Computed values

formula, symmetry, theory, remark, net spin moment [μB per atom], expt.
EuGd2S4, I-42d, GGA-PBE, -, 1.00, -
orthorhombic AcCs₂Br₅, No. 62, HSEsol, -, 0.00, -
Ti2S2F, I4/mmm, GGA-PBE, -, 0.00, -
cubic HgSrCs₂Br₆, No. 225, r2SCAN+rVV10, -, 0.00, -
NiTiO3, R3c, r²SCAN, -, 0.00, "NiTiO3 (R-3): saturation moment per atom 0.446 μB (in a saturating field, 1.5 K, pulsed-field magnetisation)"
Mo2ZnN, P63/mmc, GGA-PBE, -, 0.00, -
trigonal Pb₂Nb₂C, No. 164, r²SCAN, -, 0.00, -
orthorhombic Mn₂O₅, No. 65, r2SCAN+U, the magnetic order is undecided, 0.00, -
orthorhombic IrRe, No. 51, r²SCAN, -, 0.00, -
γ-silver iodide, -, HSEsol, -, 0.00, -
tetragonal UAsS, No. 139, r²SCAN, the magnetic order is undecided, 0.86, "UAsS (P4/nmm): saturation moment per atom 0.39 μB (4.2 K, spontaneous moment from easy-axis magnetisation)"
monoclinic PdCoLiF₆, No. 12, r²SCAN, the magnetic order is undecided, 0.00, -
cubic Ir₂EuB, No. 227, r²SCAN, -, 1.57, -
hexagonal hafnium trifluoride, No. 193, r2SCAN+rVV10, -, 0.00, -
tetragonal IrLaC, No. 131, r²SCAN, -, 0.00, -
Cs2TeS2, Cmc21, GGA-PBE, -, 0.00, -
orthorhombic copper monotelluride, -, HSE, -, 0.00, -
cubic silver selenide, No. 221, GGA-PBE, -, 0.00, -
Nd3CNCl2, Cm, r2SCAN+rVV10, 4f moments left out, 0.00, -
rhombohedral Al₇Cu₂Ca₃, No. 166, r²SCAN, -, 0.00, -
tetragonal W₉Ce₂O₂₈, No. 139, r²SCAN, the magnetic order is undecided, 0.05, -
triclinic Cr₂MgLiO₇, No. 1, r2SCAN+U, the magnetic order is undecided, 0.09, -
tetragonal AlGaPt, No. 139, r²SCAN, -, 0.00, -
monoclinic OsCr₃B₂, No. 8, r²SCAN, -, 0.32, -